C49 zirconium disilicide by r²SCAN+rVV10 (remark: doubtful: it includes the strain energy of another functional's geometry) -> ΔE<sub>f</sub> -0.7 eV/atom [experiment: formation enthalpy = -151 kJ/mol (C49, 298 K)]
tetragonal CuInP<sub>4</sub>Sn<sub>2</sub> [I-4, tetragonal], shear strain of +1.2% between the [100] and [001] directions by PBEsol -> average distance from each atom to its closest neighbor 2.370 angstrom, minimum distance from Cu to its nearest neighbors 2.272 angstrom, largest Cu–ligand distance in the first coordination shell 2.276 angstrom
rhombohedral ordered Mg<sub>0.75</sub>Zn<sub>0.25</sub>O [R-3m, rhombohedral], uniaxial strain ∥ [11-20]: +0.5% by MACE-MPA-0 (machine-learned potential) -> atomic volume 10 A^3/atom
tetragonal ordered InAs<sub>0.5</sub>Sb<sub>0.5</sub> [P-4m2, tetragonal] by PBEsol -> atomic volume 31 A^3/atom
rhombohedral Ag<sub>2</sub>F<sub>5</sub>Na<sub>3</sub> [R-3m, rhombohedral] by SevenNet-l3i5 (machine-learned potential) -> atomic volume 14 A^3/atom
monoclinic Pt<sub>3</sub>S<sub>4</sub>Se<sub>4</sub>Zr [P2/m, monoclinic] by PBEsol (remark: doubtful: the gap is so narrow that the bands may be crossed or inverted) -> calculated band gap 0.0 eV
LaAgOS [P3m1] by PBEsol -> atomic volume 21 A^3/atom [experiment: LaAgOS (P4/nmm): volume = 18.53 Å³/atom (diffraction)]
4H-silicon carbide [P6<sub>3</sub>mc, hexagonal], ε<sub>biax</sub> = -3.6% in the (0001) plane by PBEsol -> CBM effective mass 0.34 m₀ [experiment: unstrained SiC (4H, P63mc): electron mass = 0.4 m_e (per valley with 3 valleys, used for Richardson constant on (0001))]
tetragonal PZT 50/50 [P4/mmm, tetragonal] by LDA (remark: without LO-TO splitting) -> maximum zone-center phonon frequency (no LO-TO splitting) 776 1/cm
tetragonal Nb<sub>2</sub>O<sub>6</sub>PbSr [P4/mmm, tetragonal], ε<sub>biax</sub> = +2% in the (001) plane by SevenNet-l3i5 (machine-learned potential) -> atomic volume 14 A^3/atom
rhombohedral As<sub>2</sub>Ga<sub>2</sub>In<sub>3</sub>P<sub>3</sub> [R3m, rhombohedral], P = 3 GPa by PBEsol -> lowest optical phonon frequency at Γ (imaginary shown as negative) 34.60 1/cm
CsScF4 [I-4m2] by PBEsol (remark: doubtful) -> lowest optical phonon frequency at Γ (imaginary shown as negative) -77.99 1/cm
orthorhombic ordered GeS<sub>0.5</sub>Se<sub>0.5</sub> [Pmn2<sub>1</sub>, orthorhombic] by GW (G₀W₀@PBE) -> calculated band gap 1.1 eV [experiment: GeS0.5Se0.5 (alloy, Pnma): band gap = 1.38 eV (polarised absorption and photoreflectance)]
MoSSe [Cm], +0.5% biaxial strain in the (100) plane by vdW-DF2 -> CBM effective mass 0.74 m₀
tetragonal Al<sub>5</sub>In<sub>2</sub>N<sub>7</sub> [I-4m2, tetragonal] by PET-OMat-S (machine-learned potential) -> elastic modulus C<sub>44</sub> 128.3 GPa, Poisson's ratio (Voigt–Reuss–Hill average) 0.265, Vickers hardness H<sub>V</sub> from an empirical formula 14.08 GPa, polycrystalline longitudinal sound velocity 7.997 km s⁻¹, aggregate shear-wave velocity V<sub>S</sub> 4.520 km s⁻¹, Debye characteristic temperature from elastic data 653.3 K
orthorhombic N<sub>7</sub>Sc<sub>5</sub>Y<sub>2</sub> [Immm, orthorhombic] by PBEsol -> unit-cell parameter a 3.238 angstrom, unit-cell edge length b 4.606 angstrom, unit-cell edge length c 22.73 angstrom, density 4.904 g/cc, average distance from each atom to its closest neighbor 2.254 angstrom, minimum distance from Sc to its nearest neighbors 2.218 angstrom
orthorhombic Mo<sub>2</sub>NbSe<sub>8</sub>W [Imm2, orthorhombic], ε<sub>biax</sub> = +0.75% in the (010) plane by PBE+D3(BJ) (remark: doubtful) -> DOS within ~0.4 eV of E<sub>F</sub> 0.258 states/eV per atom
fct iron platinum by MS2 -> atomic volume 14 A^3/atom [experiment: volume = 13.80 Å³/atom (diffraction)]
cubic lanthanum cobaltite, P = 5 GPa by LDA (remark: doubtful: the result may owe much to the strain of another method's geometry) -> DOS within ~0.2 eV of E<sub>F</sub> 0.853 states/eV per atom, spin polarization ratio near the Fermi energy -80.31 %, maximum atom-resolved spin moment 1.260 μ_B
SSe<sub>3</sub>SnTi, nanosheet, uniaxial Δa/a<sub>0</sub> = +3% at fixed transverse dimensions, with a the shortest lattice vector by PBEsol -> DOS within ~0.2 eV of E<sub>F</sub> 0.241 states/eV per atom, total energy per atom referenced to zero strain 5.964 meV/atom, uniaxial stress as force per unit width (positive for tension) 1.639 N/m
SnGeGaSb3Se8 [Pm] by LDA (remark: doubtful: it includes the strain energy of another functional's geometry) -> ΔE<sub>f</sub> -0.2 eV/atom
Al3P2As [P3m1] by PBE -> aggregate shear-wave velocity V<sub>S</sub> 4.007 km s⁻¹, Debye characteristic temperature from elastic data 475.2 K
Ga2NP [P-6m2], on the lattice of Al2NP by vdW-DF-cx (remark: doubtful) -> DOS within ~0.2 eV of E<sub>F</sub> 0.087 states/eV per atom
AgTaO3 [Pm-3m] by PBEsol -> CBM effective mass 0.32 m₀